HgLaTe2 in R-3m was studied in LDA, where its volume per atom equals 32.1 Å^3/atom. Within Tersoff (force field), SiGe in R-3m (-1% biaxial strain in the (0001) plane) is found to have a volume per atom of 20.9 Å^3/atom. AlBP<sub>2</sub> in R3m was studied in PBE, where its volume per atom equals 16.1 Å^3/atom. Tb3Co3Ga in Cmcm was studied in PBE, where its volume per atom equals 18.9 Å^3/atom. In experiments on SnO2 (P42/mnm), the volume is 11.91 Å³/atom (diffraction). rutile SnO2 in P42/mnm was studied in PBE, where its volume per atom equals 12.8 Å^3/atom. Within PBEsol, Hf3Zr2Si4N in R3m is found to have a volume per atom of 17.2 Å^3/atom. Within PBE+D3, Cd<sub>2</sub>SeTe in P3m1 ((0001)-plane biaxial strain: -1.6%) is found to have a volume per atom of 31.5 Å^3/atom. CaVPbO5 in C2/m was studied in PBE+U, where its volume per atom equals 14.3 Å^3/atom. Within WC, Ba<sub>2</sub>FeNbO<sub>6</sub> in P4/mmm (P4/mmm chemical order, 67% hetero-pairs) is found to have a volume per atom of 13.2 Å^3/atom. As measured, YAl2Ge2 (P-3m1) has a volume of 20.52 Å³/atom (diffraction). YAl<sub>2</sub>Ge<sub>2</sub> in P-3m1 was studied in LAK, where its volume per atom equals 21.2 Å^3/atom. As measured, unstrained ReO3 (Pm-3m) has a volume of 13.02 Å³/atom (diffraction). ReO<sub>3</sub> in P6<sub>3</sub>22 ((0001)-plane biaxial strain: +3%) was studied in PBEsol, where its volume per atom equals 11.7 Å^3/atom. Fe<sub>2</sub>PtNi<sub>5</sub> in P4/mmm was studied in PET-OMat-S (machine-learned potential), where its volume per atom equals 11.7 Å^3/atom.